{"formula": "MgZnSe2", "sg": "Pmc21", "case": "3:3 superlattice", "xc": "PBEsol", "formation energy [eV/atom]": -0.93}
{"formula": "TiNbCu2Al4", "sg": "P-4m2", "xc": "revPBE", "formation energy [eV/atom]": -0.20}
{"formula": "CrB-type NiB", "xc": "PBE", "remark": "doubtful: it includes the strain energy of another functional's geometry", "formation energy [eV/atom]": -0.23, "measured": "formation enthalpy = -46 kJ/mol (quoted from thermochemical reference data)"}
{"formula": "B4AsPSb2", "sg": "R3m", "case": "1:1 superlattice", "xc": "PET-OMAD-S (machine-learned potential)", "formation energy [eV/atom]": 0.17}
{"formula": "NbW3", "sg": "R-3m", "xc": "LDA", "formation energy [eV/atom]": -0.07}
{"formula": "CoRuO3", "sg": "R3c", "xc": "PBE", "remark": "not the ground state", "formation energy [eV/atom]": -0.81}
{"formula": "Ga2Al2SiCO2", "sg": "P3m1", "case": "1:1 superlattice", "xc": "MACE-MPA-0 (machine-learned potential)", "formation energy [eV/atom]": -0.68}
{"formula": "Ta2MoWN4", "sg": "P-6m2", "case": "2:2 superlattice", "xc": "PET-OMat-S (machine-learned potential)", "formation energy [eV/atom]": -0.73}
{"formula": "Li2Mg2BiAs", "sg": "P4mm", "case": "1:1 superlattice", "xc": "PBEsol", "formation energy [eV/atom]": -0.51}
{"formula": "C15 YIr2", "xc": "PET-OMat-S (machine-learned potential)", "formation energy [eV/atom]": -0.82, "measured": "formation enthalpy = -0.616 eV per atom (give or take 0.029, by direct-synthesis calorimetry)"}
{"formula": "ZrHfCN", "sg": "P4/mmm", "xc": "PBE", "remark": "doubtful: it includes the strain energy of another functional's geometry", "formation energy [eV/atom]": -1.53}
{"formula": "B1 HfN", "xc": "LDA", "formation energy [eV/atom]": -2.19, "measured": "formation enthalpy = -369.3 kJ/mol (298 K)"}